First-principles data

[r²SCAN+rVV10] Li2S(110)/SiSe2(010) interface: work of separation = 0.200 J/m², shortest distance across = 3.01 Å, interface dipole = 0.175 eV
[r²SCAN+rVV10] La(001) in contact with SrF2(111): spacing = 2.56 Å
[r²SCAN] RuB (P-6m2): bulk modulus = 325 GPa [expt.: bulk modulus = 261 GPa (powder)]
[GGA-PBEsol] ScTi3V4W4B8C4 (Amm2): volume = 10 Å³ per atom
[r²SCAN+rVV10] Fm-3m KCl(100) on Pnma LaBO3(101): work of separation = 0.509 J/m², shortest distance across = 2.59 Å, interface dipole = -0.287 eV
[r²SCAN+rVV10] Mg(0001)/1L InSe (remark: the sheet didn't stay whole): unrelaxed work of separation = 1.00 J/m², spacing = 2.73 Å, work function of the contact = 3.85 eV, change of vacuum level on adding the sheet = 0.666 eV
[r²SCAN+rVV10] LuNbO4(110)/SnO2(100) interface: work of separation = 1.51 J/m², shortest distance across = 2.05 Å, interface dipole = -1.83 eV
[r²SCAN+rVV10 with HSE06 band edges] ZrMo2(111)/GaF3(01-12) interface (remark: this method failed a lab check: a barrier's change between two metals on one substrate): electron barrier = 0.668 eV, hole barrier = 7.09 eV